Benchmark for Pt2Ga (Pmma)

### Volume
| source | value | notes |
|---|---|---|
| r²SCAN | 14.92 Å³/atom | calculated |
| lab | 14.67 Å³/atom | diffraction |
| lab | 14.74 Å³/atom | diffraction |